When C4H8N2O3 in P21, no. 4 (under 3 GPa) is calculated with DSH, the calculated bandgap is 8.37 eV. Experiment gives C4H8N2O3 (P21) at ambient pressure an optical gap of 4.95 eV (powder, 300 K, optical absorption onset).